DFT results

According to PBE+D3(BJ), trigonal Li2Ga2SSe3 (P3m1) has a density of 4.503 g/cm³, a mean distance to the nearest neighbour of 2.444 Å, a lattice constant a of 3.717 Å, a lattice constant c of 13.02 Å and a mean distance from the Li site to its 4 nearest neighbours of 2.406 Å.

At the DFT (PBE) level, cubic W (Fm-3m) shows a density of 18.61 g/cm³, a mean distance to the nearest neighbour of 2.852 Å, a lattice constant a of 4.034 Å and a mean distance from the W site to its 12 nearest neighbours of 2.852 Å. Measurements on W (bcc, Im-3m) find a density of 19.27 g/cm³. Measurements on W (γ (fcc, A1), Fm-3m) find a = 4.13 Å (film, 298 K).

At the DFT (PBE) level, rhombohedral La2Au4AgAl (R-3m) shows a density of 10.92 g/cm³, a mean distance to the nearest neighbour of 2.862 Å, a lattice constant a of 5.167 Å, a lattice constant c of 23.70 Å and a mean distance from the Al site to its 14 nearest neighbours of 3.278 Å.

At the DFT (PBE) level, hexagonal TaN (P63/mmc) shows a density of 15.08 g/cm³, a mean distance to the nearest neighbour of 2.217 Å, a lattice constant a of 2.968 Å, a lattice constant c of 5.630 Å and a mean distance from the Ta site to its 6 nearest neighbours of 2.217 Å. As measured, it has a = 3.048, c = 4.918 Å (diffraction). As measured, TaN (phase not stated) has a density of 14.1 g/cm³ (X-ray density).

According to DFT (PBE), antiperovskite Fe3RhN (+0.5% biaxial strain in the (001) plane) has a density of 8.244 g/cm³, a mean distance to the nearest neighbour of 2.084 Å, a shortest distance from Fe to its first shell of neighbours of 1.916 Å, a longest distance from Fe to its first shell of neighbours of 1.933 Å and a strain normal to the (001) plane of -0.396 %.

At the DFT (PBEsol) level, trigonal ZrNb4CrN6 (P3m1) shows a density of 8.012 g/cm³, a mean distance to the nearest neighbour of 2.159 Å, a lattice constant a of 3.096 Å, a lattice constant c of 14.95 Å and a mean distance from the Cr site to its 6 nearest neighbours of 2.081 Å.

At the DFT (PBE) level, hexagonal Zr3Sn3N8 (P-6) (at 10 GPa) shows a density of 5.639 g/cm³, a mean distance to the nearest neighbour of 2.017 Å and a mean distance from the Zr site to its 2 nearest neighbours of 2.010 Å.

At the DFT (PBEsol) level, ZnGeN2 (P3m1) shows a density of 5.992 g/cm³, a mean distance to the nearest neighbour of 1.874 Å, a lattice constant a of 3.170 Å, a lattice constant c of 5.287 Å and a shortest distance from Zn to another atom of 1.961 Å.

According to DFT (PBEsol), Fe2CoPt (Cmcm) has a density of 12.45 g/cm³, a mean distance to the nearest neighbour of 2.430 Å, a lattice constant a of 5.695 Å, a lattice constant b of 8.412 Å, a lattice constant c of 4.073 Å and a mean distance from the Pt site to its 14 nearest neighbours of 2.697 Å.

At the DFT-LDA level, orthorhombic Ta2MoCN2 (Amm2) shows a density of 12.55 g/cm³, a mean distance to the nearest neighbour of 2.040 Å, a lattice constant a of 2.857 Å, a lattice constant b of 9.036 Å, a lattice constant c of 5.102 Å and a mean distance from the Mo site to its 3 nearest neighbours of 1.990 Å.

According to DFT (PBEsol), monoclinic TiIrRu2Si4 (Pm) has a density of 8.534 g/cm³, a mean distance to the nearest neighbour of 2.458 Å, a lattice constant a of 5.316 Å, a lattice constant b of 3.958 Å, a lattice constant c of 5.322 Å and a β of the conventional cell of 105.5 °.

At the r2SCAN meta-GGA level, tetragonal LaRhGe3 (I4mm) shows a density of 7.697 g/cm³, a mean distance to the nearest neighbour of 2.590 Å, a lattice constant a of 4.437 Å, a lattice constant c of 10.08 Å and a mean distance from the Ge site to its first shell of neighbours of 2.620 Å. Measurements on it find a = 4.423 Å (single crystal, 300 K, single-crystal X-ray diffraction).

At the DFT (PBEsol) level, tetragonal LaBiFe2O6 (P4/mmm) shows a density of 8.364 g/cm³, a mean distance to the nearest neighbour of 2.059 Å, a lattice constant a of 3.807 Å, a lattice constant c of 7.611 Å and a mean distance from the La site to its 6 nearest neighbours of 2.688 Å.

At the DFT (PBEsol) level, trigonal HgBe3S2Te2 (P3m1) shows a density of 5.463 g/cm³, a mean distance to the nearest neighbour of 2.270 Å, a lattice constant a of 3.865 Å, a lattice constant c of 25.70 Å and a mean distance from the Be site to its 4 nearest neighbours of 2.337 Å.

At the DFT (PBE) level, trigonal Ti6CN5 (P-3m1) shows a density of 5.274 g/cm³, a mean distance to the nearest neighbour of 2.125 Å, a lattice constant a of 3.014 Å, a lattice constant c of 14.78 Å and a mean distance from the Ti site to its 6 nearest neighbours of 2.132 Å.

At the DFT (PBE) level, rhombohedral In3AlP4 (R3m) shows a density of 4.127 g/cm³, a mean distance to the nearest neighbour of 2.497 Å, a lattice constant a of 4.128 Å, a lattice constant c of 40.51 Å and a mean distance from the P site to its first shell of neighbours of 2.526 Å.

According to DFT (PBEsol), tetragonal AgLaTiO4 (I4mm) has a density of 6.652 g/cm³, a mean distance to the nearest neighbour of 2.046 Å, a lattice constant a of 3.736 Å, a lattice constant c of 12.83 Å and a mean distance from the Ag site to its 9 nearest neighbours of 2.708 Å.

At the DFT (PBE) level, tetragonal PbGeSSe (P4/mmm) shows a density of 6.370 g/cm³, a mean distance to the nearest neighbour of 2.911 Å, a lattice constant a of 4.183 Å, a lattice constant c of 5.822 Å and a mean distance from the Ge site to its 6 nearest neighbours of 2.942 Å.

According to rVV10, hexagonal CrBN2 (P-6m2) has a density of 2.866 g/cm³, a mean distance to the nearest neighbour of 1.668 Å, a lattice constant a of 2.889 Å and a mean distance from the Cr site to its 3 nearest neighbours of 1.668 Å.

At the DFT (PBEsol) level, In2GaAlS6 (P-6m2) shows a density of 4.174 g/cm³, a mean distance to the nearest neighbour of 2.429 Å, a lattice constant a of 3.948 Å, a lattice constant c of 15.29 Å and a mean distance from the S site to its first shell of neighbours of 2.465 Å.

According to DFT (PBEsol), monoclinic LiCu7O4 (C2/m) has a density of 5.697 g/cm³, a mean distance to the nearest neighbour of 1.824 Å, a lattice constant a of 5.972 Å, a lattice constant b of 5.982 Å, a lattice constant c of 8.417 Å and a β of the conventional cell of 91.22 °.

At the DFT-LDA level, monoclinic Zn3S2Se (Cc) shows a density of 4.785 g/cm³, a mean distance to the nearest neighbour of 2.314 Å, a lattice constant a of 6.607 Å, a lattice constant b of 11.45 Å, a lattice constant c of 6.604 Å and a β of the conventional cell of 109.4 °.

At the DFT (PBE) level, AlSc2N3 (Immm) shows a density of 4.147 g/cm³, a mean distance to the nearest neighbour of 2.141 Å, a lattice constant a of 3.085 Å, a lattice constant b of 4.466 Å, a lattice constant c of 9.237 Å and a mean distance from the Al site to its 6 nearest neighbours of 2.149 Å.

According to r2SCAN meta-GGA, A15 V3Pb has a density of 9.585 g/cm³, a mean distance to the nearest neighbour of 2.572 Å, a lattice constant a of 4.997 Å and a mean distance from the Pb site to its 12 nearest neighbours of 2.793 Å. In experiments on V3Pb (Pm-3n), a = 4.937 Å (A15).

According to r2SCAN meta-GGA, Ge3Si3N8 (C2) has a density of 4.727 g/cm³, a mean distance to the nearest neighbour of 1.760 Å, a lattice constant a of 9.356 Å, a lattice constant b of 6.633 Å, a lattice constant c of 6.572 Å and a β of the conventional cell of 134.5 °.

According to DFT (PBEsol), rhombohedral Ga3AlO6 (R32) (R32 order with 38% unlike pairs) has a density of 5.838 g/cm³, a mean distance to the nearest neighbour of 1.906 Å, a lattice constant a of 4.950 Å and a lattice constant c of 26.71 Å.

At the DFT (PBEsol) level, orthorhombic HfZrTi2S8 (Pmm2) shows a density of 3.879 g/cm³, a mean distance to the nearest neighbour of 2.396 Å, a lattice constant a of 3.502 Å, a lattice constant b of 4.907 Å, a lattice constant c of 15.49 Å and a mean distance from the S site to its 2 nearest neighbours of 2.424 Å.

According to DFT (PBEsol), trigonal Ni4Cu3In7 (P3m1) (at 5 GPa) (remark: doubtful) has a density of 8.702 g/cm³, a mean distance to the nearest neighbour of 2.604 Å, a shortest distance from In to its first shell of neighbours of 2.580 Å, a longest distance from In to its first shell of neighbours of 3.385 Å and a change in volume of -11.77 %.

At the DFT (PBEsol) level, CdNiTe2 (Cm) shows a density of 6.480 g/cm³, a mean distance to the nearest neighbour of 2.537 Å, a lattice constant a of 7.301 Å, a lattice constant b of 4.199 Å, a lattice constant c of 7.548 Å and a β of the conventional cell of 109.2 °.

According to rVV10, zinc-blende GaN (F-43m) (at 1.5 GPa) has a density of 5.873 g/cm³, a mean distance to the nearest neighbour of 1.974 Å and a shortest distance from Ga to another atom of 1.974 Å. Experimentally, GaN (zincblende, F-43m) at ambient pressure has a density of 6.095 g/cm³.

At the DFT (PBE) level, Co2Ag2AlP (P3m1) shows a density of 7.395 g/cm³, a mean distance to the nearest neighbour of 2.354 Å, a lattice constant a of 3.948 Å, a lattice constant c of 6.514 Å and a mean distance from the P site to its 4 nearest neighbours of 2.257 Å.

At the DFT (PBE) level, tetragonal ZrTiC2 (P4/mmm) shows a density of 5.791 g/cm³, a mean distance to the nearest neighbour of 2.263 Å, a lattice constant a of 3.215 Å, a lattice constant c of 4.526 Å and a mean distance from the Zr site to its 6 nearest neighbours of 2.270 Å.